Calculations on monoclinic Li2TiO3 (lithium metatitanate) (C2/m, #12) with r2SCAN+U yield a formation energy of -2.88 eV per atom. In experiments on Li2TiO3 (C2/c), the formation enthalpy is -2.884 eV/atom (298 K, Kubaschewski's thermochemical tables). Calculations on Ba2P (Fd-3m) with r2SCAN+rVV10 yield a formation energy of -1.02 eV per atom. Calculations on monoclinic Fr2CdSnPo4 (C2, #5) with r2SCAN yield a formation energy of -0.63 eV per atom. Calculations on orthorhombic rubidium thallium selenide (RbTlSe) (Pnma, #62) with r2SCAN+rVV10 yield a formation energy of -0.89 eV per atom.